PBEsol run on Ba2SrTi3O9 in No. 65, +1.2% uniaxial strain along [100] (remark: doubtful) finished: reciprocal of the direction-averaged inverse hole effective mass = 1.157 mₑ
r2SCAN+D3(BJ) run on Ga2TeSe in R3m, -3.6% biaxial strain in the (0001) plane, other dimensions held finished: average nearest-neighbour interatomic distance = 2.467 Å, minimum distance from Se to its nearest neighbors = 2.465 Å, maximum distance from Se to its first-shell neighbors = 2.465 Å
SCAN run on ScAl2GaO6 in No. 146, +1.12% shear strain between [1-100] and [0001] finished: calculated lowest direct band-gap energy E_dir = 5.189 eV
PET-OMat-S (machine-learned potential) run on Zn5Sb in R32 finished: mean atomic volume = 19.6 A^3/atom
PBE+D3(BJ) run on Bi2Se in No. 164 finished: mean atomic volume = 30.3 A^3/atom
LDA run on NiIn3 in P63/mmc finished: ΔEf = 0.10 eV/atom
SevenNet-0 (machine-learned potential) run on ScYAl2O6 in P-3m1 (remark: without LO-TO splitting) finished: ω_max(Γ) = 807 cm-1
r2SCAN run on rock-salt CrN in Fm-3m, -1% uniaxial strain along [111] (remark: not the ground state) finished: average band velocity magnitude at EF = 2.573 10⁵ m/s, spin polarization near EF = 74.76 %, max. atomic spin moment ms = 2.855 μ_B [experiment: unstrained CrN (Fm-3m): ordered moment 2.4 μB (for Cr, in the orthorhombic phase below the Néel point, by neutron diffraction)]